Computed values

r2SCAN gives a (110) film of GaAlN2 (about 8 Å thick ({100} on the underlying cubic axes), with B for the outermost Al) a density of states N(E) averaged over approximately E_F ± 0.2 eV of 0.083 states/eV per atom.
PBE predicts that monoclinic Mg3ZnSn2O8 in Pm, No. 6 has an average volume per atom of 11.6 Å³ per atom.
WC predicts that beta-Si3N4 in P63/m has a computed minimum vertical band gap of 4.248 eV. In experiments on Si3N4 (cubic spinel, Fd-3m), the band gap is 4.8 eV (powder, soft X-ray absorption and emission spectroscopy).
PBE gives rhombohedral InGa2AlO6 in R3, No. 146 a computed widest gap in the density of states around E_F of 2.413 eV and a computed electronic gap between occupied and empty levels of 2.413 eV.
PBEsol predicts that a (001) film of Ta3Ge2Si4 (about 13 Å thick ({0001} on the underlying hexagonal axes)) has a unit-cell parameter a of 4.813 Å, a b of 8.363 Å, an average nearest-neighbor distance of 2.564 Å and a separation of the outermost nuclei along the surface normal of 11.34 Å.
RPBE predicts that a (10-10) film of InP (indium phosphide) (around 10 angstroms thick, outermost phosphorus swapped out for antimony) (remark: doubtful) has a density of states N(E) averaged over approximately E_F ± 0.2 eV of 0.393 states/eV per atom.
PBEsol predicts that triclinic KNa3Ba2Sn2O8 in P1, No. 1 has a formation energy of -1.86 eV per atom.
PBEsol gives the tetragonal Mo3MnAl2 (110) surface in P4mm, No. 99 (6.6 Å thick layer) (remark: doubtful) a work function of 4.77 eV.
PET-OMat-S (machine-learned potential) gives the L10 NiFe (110) surface in P4/mmm, No. 123 (5.2 Å thick layer) a specific surface energy of 2.49 J m-2.
PBEsol gives rhombohedral Y2LuScO6 in R3, No. 146 (remark: doubtful) a harmonic average of the effective mass of holes over crystal directions of 1.750 m_0.
PBE gives monoclinic K8LiAlP4 in C2/m, No. 12 a modulus of rigidity (Hill average) of 6.94 GPa and a Young's modulus (Voigt–Reuss–Hill average) of 17.92 GPa.
PBE0 gives monoclinic InAlP2 in Cm, No. 8 a computed E_gap of 2.99 eV. As measured, Al0.5In0.5P (alloy, F-43m) has a smallest direct gap of 2.61 eV (film, 6e+17 carriers per cm³, p-type cladding layer in laser structure, photoreflectance).
PBEsol predicts that the (100) surface of W2CoB2 in Immm (7.9 Å film) has a density of states N(E) averaged over approximately E_F ± 0.2 eV of 0.629 states/eV per atom.
PBE gives the orthorhombic Ga2AlSbAs2 (010) surface in Imm2, No. 44 (12.5 Å thick layer) an ionization potential (IP) of 4.73 eV.
WC gives Zn3CdO4 in P-43m a computed E_gap of 0.41 eV. Experimentally, Zn3CdO4 (alloy, P63mc) has a band gap of 2.46 eV (film, near-band-edge luminescence).
SevenNet-l3i5+D3(BJ) (machine-learned potential) gives Ca2TiMnO6 in P4/mmm an average volume per atom of 11.1 Å³ per atom.
r2SCAN+rVV10 gives zinc-blende ZnS a computed widest gap in the density of states around E_F of 2.704 eV and a computed electronic gap between occupied and empty levels of 2.704 eV. In experiments on it, the band gap is 3.68 eV (zinc blende, direct, bulk).
LDA gives W4SeS7 in R3m a computed minimum vertical band gap of 1.562 eV.
PBEsol predicts that a (110) film of MgRh (around 11 angstroms thick, outermost rhodium swapped out for nickel) has a work function of 3.83 eV.
revPBE+D3(BJ) predicts that a sheet of Ge4H (F substituted for the outermost H atoms) (remark: doubtful: the gap is so narrow that the bands may be crossed or inverted) has a computed minimum vertical band gap of 0.044 eV.
PET-OMat-S (machine-learned potential) gives a neutral Cl vacancy in K3BaSe2Cl in P4/mmm (28-atom cell, from the pure elements) a ΔE_f of 4.09 eV.
PET-MAD-S 1.6 (machine-learned potential) predicts that Ge substituting for Sb in Ga4Al2As5Sb in Pm (1 in 4) has a ΔE_sub of 0.71 eV.
rev-vdW-DF2 gives a sheet of GeBiSbTe4 in R3m (1 layer) (remark: doubtful) an ionization potential (IP) of 5.22 eV.
LDA predicts that the hexagonal Ni4InSb (11-20) surface in P-6m2, No. 187 (8.4 Å thick layer) has a specific surface energy of 1.39 J m-2.
PBEsol gives the (010) surface of W2GeSi3 in Amm2 (4.6 Å film) an average nearest-neighbor distance of 2.552 Å, a slab thickness between the outermost nuclei of 3.100 Å and a minimum atomic pair distance r_min of 2.526 Å.
HSE06 predicts that a sheet of rhombohedral BiScSTe2 in R3m, No. 160 (thickness 1 layer) has a computed minimum vertical band gap of 1.338 eV.
PBEsol gives the orthorhombic GeSi2 (010) surface in Imm2, No. 44 (11.7 Å layer with hydrogen surface passivation) a CBM depth below vacuum of 3.68 eV.
PBE gives a neutral O monovacancy (VO) (site 1 of 3) in tetragonal RbLaRu2O6 in P4/mmm, No. 123 (supercell of 30 atoms) (remark: doubtful) a net μ_spin per cell of 1.949 μB and a highest spin moment of any atom of 1.111 μB.
PBE gives the orthorhombic MnCo2Ni (110) surface in Pmm2, No. 25 (4.1 Å thick layer) a magnetic moment of 1.95 μ_B/atom.
r2SCAN predicts that CdMnTi2O6 in Pc (remark: not the ground state) has a highest spin moment of any atom of 4.081 μB.
PET-OMat-S (machine-learned potential) predicts that a neutral Nb vacancy in TaNbN2 in P-3m1 (32-atom cell, from the pure elements) has a ΔE_f of 1.22 eV.
Stillinger-Weber (force field) predicts that rhombohedral Zn5S2Te3 in R3m, No. 160 has a c44 of 26.65 GPa.